Task: estimate the r²SCAN result for Ni<sub>4</sub>Cu<sub>2</sub>Zn<sub>3</sub> (C2/m).
Answer: ε′(633 nm) -6.8 and imaginary part of the dielectric function at 633 nm 15

Q: What does r²SCAN give for Rh2Zn6Ga (C2/m) (remark: metallic, and in good metals electrons carry most of the heat)?
A: The K/μ is 2.80, the longitudinal wave velocity is 4.71 km/s, the transverse acoustic velocity is 2.32 km/s, the v<sub>m</sub> is 2.60 km/s, the Debye temp. is 324 K and the κ<sub>L</sub>,min is 0.91 W m-1 K-1.

Q: What does r2SCAN + spin-orbit coupling give for ordered Ba<sub>0.8</sub>Ca<sub>0.2</sub>F<sub>2</sub> (I4/m)?
A: The valence-band spin splitting is 0.00 meV, the valence-band linear Rashba/Dresselhaus spin-splitting coefficient is 0.00 eV Å, the conduction-band spin splitting is 0.00 meV and the SOC-induced spin-splitting parameter α (conduction band) is 0.00 eV Å.

Task: estimate the r2SCAN+rVV10 result for Rb<sub>3</sub>Na<sub>2</sub>TlBi<sub>2</sub> (P3m1).
Answer: ab-plane hole mass 1.2 m₀ and hole effective mass along c 0.71 m₀

Q: What does r²SCAN give for SrCu<sub>4</sub>Sb<sub>2</sub> (R-3m)?
A: The ħω_p is 3.50 eV, the r.m.s. Fermi speed is 5.67 ×10⁵ m/s, the product of electrical resistivity ρ and carrier mean free path λ is 24.2 ×10⁻¹⁶ Ω m², the plasma frequency along the direction where it is lowest is 3.12 eV, the maximum plasma frequency is 3.67 eV and the electrical resistivity times electron mean free path (ρ·λ) for transport along the best axis is 21.9 ×10⁻¹⁶ Ω m².

Task: estimate the r²SCAN result for MgTiF<sub>6</sub> (Fm-3m).
Answer: shear modulus G 44.4 GPa, modulus of elasticity in tension 114 GPa, Poisson coefficient 0.28, ρ 2.72 g/cm³, incompressibility K 85.8 GPa and A<sub>U</sub> 2.4

Q: What does r2SCAN+rVV10 give for ZnIn2Te2Se2 (C2)?
A: The valence-band separation E<sub>v1</sub> − E<sub>v2</sub> is 0.27 eV.

Task: estimate the r2SCAN+rVV10 result for C<sub>9</sub>H<sub>12</sub>N<sub>4</sub>S (P-1).
Answer: n-type DOS effective mass 18 m₀, effective density of states in the conduction band at 300 K 1.9e+21 per cm³, energy of the next conduction band above the lowest one 0.07 eV, effective mass (holes) 23 m₀, effective hole mass for density of states calculations 19 m₀ and hole effective density of states (Nv) at 300 K 2e+21 per cm³

Q: What does r²SCAN give for HoSe2 (P4/nmm) (remark: metallic, and in good metals electrons carry most of the heat)?
A: The K/μ is 2.12, the longitudinal wave velocity is 4.17 km/s, the transverse acoustic velocity is 2.24 km/s, the v<sub>m</sub> is 2.51 km/s, the Debye temp. is 264 K and the κ<sub>L</sub>,min is 0.60 W m-1 K-1.

Q: What does r²SCAN give for TiWCr<sub>4</sub> (F-43m)?
A: The ε′(633 nm) is 11 and the imaginary part of the dielectric function at 633 nm is 55.

Experiment gives C14H8O2 (P21/c) a volume of 9.87 Å³/atom (diffraction).
Q: What does r2SCAN+rVV10 give for C<sub>14</sub>H<sub>8</sub>O<sub>2</sub> (P2<sub>1</sub>/c)?
A: The volume per atom is 9 Å³/atom.

Task: estimate the HSE06 result for CH<sub>4</sub>EuNaO<sub>7</sub>P<sub>2</sub> (P2<sub>1</sub>/c).
Answer: calculated minimum vertical gap between the valence and conduction bands 3.20 eV

Q: What does r²SCAN give for La2Cu4AuGa3 (P-4m2)?
A: The DOS at the Fermi level is 0.57 per eV per atom.

Task: estimate the r2SCAN+rVV10 result for TlSe-type InGaSe2 (I4/mcm).
Answer: DOS at the Fermi level 0.070 per eV per atom

Task: estimate the r²SCAN result for Y<sub>2</sub>Ni<sub>2</sub>Sn<sub>3</sub> (Cmcm).
Answer: perceptual lightness L* 74, colour parameter a* 2, CIELAB yellow-blue coordinate b* 1 and chroma in the CIE L*a*b* colour space 3

Task: estimate the r²SCAN result for Mg<sub>3</sub>TiAu<sub>12</sub> (P4/mmm).
Answer: net spin moment 0.0 μ_B/atom